Simulation summary

Crystal & Space group & System & Functional & Volume [Å³ per atom] & experiment \\
\hline
t-tellurium & - & biaxially strained by -3% in the (0001) plane & LDA & 30.3 & unstrained Te (P3121): volume 34.00 Å³/atom (diffraction) \\
SnGeSeTe & Pm, monoclinic & - & LDA & 26.3 & - \\
CsCl-type TiFe & - & - & GGA-PBE & 12.8 & volume 13.18 Å³/atom (diffraction) \\
TaHfC & P3m1 & - & GGA-PBE & 15.1 & - \\
In2GaAl2P5 & Cm, monoclinic & biaxially strained by -2% in the (010) plane & PET-OMat-S (machine-learned potential) & 22.3 & - \\
Janus SnSSe & - & uniaxially strained by +1.2% along [11-20] & PET-MAD-S 1.6+D3(BJ) (machine-learned potential) & 24.5 & - \\
Ga2PSb & P3m1, trigonal & - & r²SCAN & 24.4 & - \\
SnSi4C5 & R3m, rhombohedral & - & GFN1-xTB (tight binding) & 11.7 & - \\